{"compound": "ilmenite-type MnSnO3", "space_group": "R-3", "system": "-1.5% biaxial strain in the (0001) plane", "method": "MACE-MPA-0 (machine-learned potential)", "E_strain [meV per atom]": 5.536, "average in-plane stress (tensile positive) [GPa]": -4.714}
{"compound": "VTaCSi", "space_group": "R3m", "method": "MACE-MPA-0 (machine-learned potential)", "elastic stiffness c44 [GPa]": 27.89, "polycrystalline Poisson's ratio ν (Hill average)": 0.377, "polycrystalline longitudinal sound velocity [km/s]": 5.247, "polycrystalline shear wave velocity [km/s]": 2.331, "ΘD (elastic) [K]": 333.0}
{"compound": "CrWMoC2", "space_group": "No. 160", "method": "PET-OMat-S (machine-learned potential)", "Voigt–Reuss–Hill shear modulus [GPa]": 78.26, "modulus of elasticity (Hill average) [GPa]": 214.4, "elastic stiffness c11 [GPa]": 407.2, "elastic stiffness c12 [GPa]": 189.4, "elastic stiffness c13 [GPa]": 219.6, "elastic stiffness c33 [GPa]": 402.8}
{"compound": "C", "space_group": "Fd-3m", "measured": "band gap 5.5 eV (diamond)", "method": "GW (G0W0@PBE)", "theoretical energy band gap [eV]": 5.48}
{"compound": "AsSbSeTe2", "system": "sheet, +3% biaxial strain in its plane", "method": "GLLB-SC", "theoretical Eg^dir [eV]": 1.180}
{"compound": "HfWZn6", "space_group": "No. 123", "method": "PET-OMat-S (machine-learned potential)", "elastic stiffness c44 [GPa]": 82.82}
{"compound": "ordered ZnS0.6Se0.4", "space_group": "No. 160", "system": "ε_biax = +1.5% in the (10-10) plane", "method": "Stillinger-Weber (force field)", "average volume per atom [A^3/atom]": 21.3}
{"compound": "LaCuOSe (lanthanum copper oxyselenide)", "space_group": "No. 129", "system": "ε_biax = +3% in the (001) plane", "measured": "unstrained LaCuOSe (P4/nmm): volume 18.19 Å³/atom (diffraction)", "method": "PBEsol", "average volume per atom [A^3/atom]": 17.8}
{"compound": "TiZrPTe2", "system": "2D sheet, uniaxial ΔL/L0 = +4.8% along the in-plane direction orthogonal to a shortest lattice vector", "method": "PBEsol", "E_vac − EF [eV]": 5.10}
{"compound": "D019 MoRh3", "space_group": "P63/mmc", "method": "r²SCAN", "remark": "doubtful", "electronic density of states near the Fermi level (within about 0.2 eV) [states/eV per atom]": 0.791}
{"compound": "Ba2YTaF12", "space_group": "No. 21", "system": "uniaxial strain ε = -2% along [010]", "method": "PET-OMat-S (machine-learned potential)", "E_strain [meV per atom]": 0.816, "longitudinal stress in uniaxial tension (+) or compression (−) [GPa]": -0.855}
{"compound": "ordered In0.25Ga0.75As", "space_group": "No. 8", "method": "PBEsol", "compression modulus [GPa]": 62}
{"compound": "SnS2 (tin disulfide)", "space_group": "No. 227", "system": "ε_biax = +1% in the (001) plane", "measured": "unstrained SnS2 (P-3m1): density 4.47 g/cm³", "method": "PBE", "density ρ [g cm⁻³]": 4.091, "average nearest-neighbor distance [angstrom]": 2.595, "shortest center-to-vertex distance in the S coordination polyhedron [angstrom]": 2.595, "first-shell S bond distance (max.) [angstrom]": 2.614, "strain component in the direction normal to (001) [%]": -0.898}
{"compound": "LaFe2P2", "space_group": "No. 139", "system": "ε_biax = -0.8% in the (001) plane", "method": "MACE-MPA-0 (machine-learned potential)", "E_strain [meV per atom]": 1.395, "average in-plane stress (tensile positive) [GPa]": -1.741}
{"compound": "β-tetraphosphorus pentasulfide", "system": "uniaxial strain ε = +0.75% along [001]", "method": "rev-vdW-DF2", "remark": "doubtful", "hole effective mass (harmonic mean over directions) [m_e]": 1.621}
{"compound": "ordered MoS1.5Se0.5", "space_group": "No. 156", "system": "uniaxial strain ε = +2.4% along [11-20]", "measured": "MoS1.5Se0.5 (alloy, P63/mmc): optical gap 1.79 eV (1 layer, photoluminescence)", "method": "GW (G0W0@PBE)", "theoretical energy band gap [eV]": 1.07}